Calculated properties

According to DFT (r2SCAN), a neutral vanadium monovacancy (v_V) in indium orthovanadate (Pnc2, #30) (24-atom cell) has a calculated max. energy gap near EF of 0.852 eV and a calculated HOMO-LUMO energy gap ΔEHL of 0.151 eV.

According to HSE12s, Cr substituting for Ti (Cr_Ti) in CaTi2O4 (Cmcm, #63) (1 in 12) has a total spin magnetic moment of the cell of 2 Bohr magnetons and a largest on-site spin moment of 2.618 Bohr magnetons.

At the PET-OMAD-S (machine-learned potential) level, VWPd4 (P4/mmm) shows a B0 of 210 GPa.

At the hybrid DFT (HSE06) level, a (001) film of Y3AlSe2 (about 13 Å thick (on the ordered crystal's own axes)) (remark: doubtful) shows a vacuum work function of 2.63 eV.

According to DFT (r2SCAN), a neutral Ta monovacancy (V_Ta) (site 1 of 2) in Ti3Ta2Nb2N7 (Cm, #8) (42-atom cell) has an average DOS within approximately ±0.4 eV of the Fermi level of 0.421 states/eV per atom.

At the DFT (r2SCAN) level, Hf substituting for Ir (Hf_Ir) in Ca5Ir3O12 (P-62m, #189) (1 in 6) shows a unit cell dimension a of 9.440 Å, a cell parameter along the c axis of 3.212 Å, an average nearest-neighbor distance at the 6-coordinate dopant site of 2.085 Å and a change in average atomic volume of 0.976 %.

At the DFT-PBEsol level, Sb substituting for Cd (Sb_Cd) in Mg2CdZnS4 (I-42m, #121) (1 in 5) shows an energy of substitution of 2.79 eV.

At the HSE12s level, the (11-20) surface of La4InGa3 (R-3m) (13.3 Å film) (remark: doubtful: the cell's symmetry or starting geometry may have kept it from a lower structure) shows a vacuum work function of 3.12 eV.

At the SevenNet-0 (machine-learned potential) level, BaAu2Si (I4_1/amd, #141) shows a volume per atom of 30.3 Å³/atom.

According to hybrid DFT (HSE06), Cs2LiAgBr3Cl (P4mm, #99) has a strong optical absorption onset E_onset at 10 μm⁻¹ of 5.165 eV, a 589 nm reflectivity of 7.144 %, a n at 589 nm of 1.730, an extinction coefficient at 589 nm of 0.000, a n at 193 nm of 2.117 and an extinction coefficient at 193 nm of 0.278.

According to r2SCAN+D3(BJ)-ATM, a substitutional Ir atom (Ir_Ge) (site 2 of 2) in 4H-germanium (1 in 32) (remark: doubtful) has a total spin magnetic moment of the cell of 0.222 Bohr magnetons and a largest on-site spin moment of 0.045 Bohr magnetons.

Measurements on VPt3 (I4/mmm) find a = 3.846, c = 7.796 Å. At the DFT (r2SCAN) level, D022 VPt3 (I4/mmm, #139) shows a unit cell dimension a of 3.862 Å and a cell parameter along the c axis of 7.898 Å.

At the DFT-PBEsol level, a (110) film of IrCo2Al (about 7 Å thick, with Cu for the outermost Al) shows an average DOS within approximately ±0.2 eV of the Fermi level of 1.361 states/eV per atom, a spin polarization near the Fermi level of -25.58 % and a largest on-site spin moment of 1.306 Bohr magnetons.

According to hybrid DFT (HSE06), a (100)-oriented surface of potassium aurate(III) (Cmcm, #63) (6.5 Å film) has an ionization energy of 4.78 eV.

At the hybrid DFT (HSE06) level, Au substituting for Ti (Au_Ti) in gamma-CuTi-type TiAg (1 in 16) shows an average DOS within approximately ±0.4 eV of the Fermi level of 0.397 states/eV per atom.

At the DFT (r2SCAN) level, TaRuCoGa (F-43m, #216) shows an average DOS within approximately ±0.2 eV of the Fermi level of 0.328 states/eV per atom, a Fermi-surface average of vF of 3.882 10⁵ m/s, a spin polarization near the Fermi level of 97.43 %, a G_VRH of 86.43 GPa, a Hill-averaged Young's modulus of 230.3 GPa and a single-crystal elastic constant C11 of 297.6 GPa.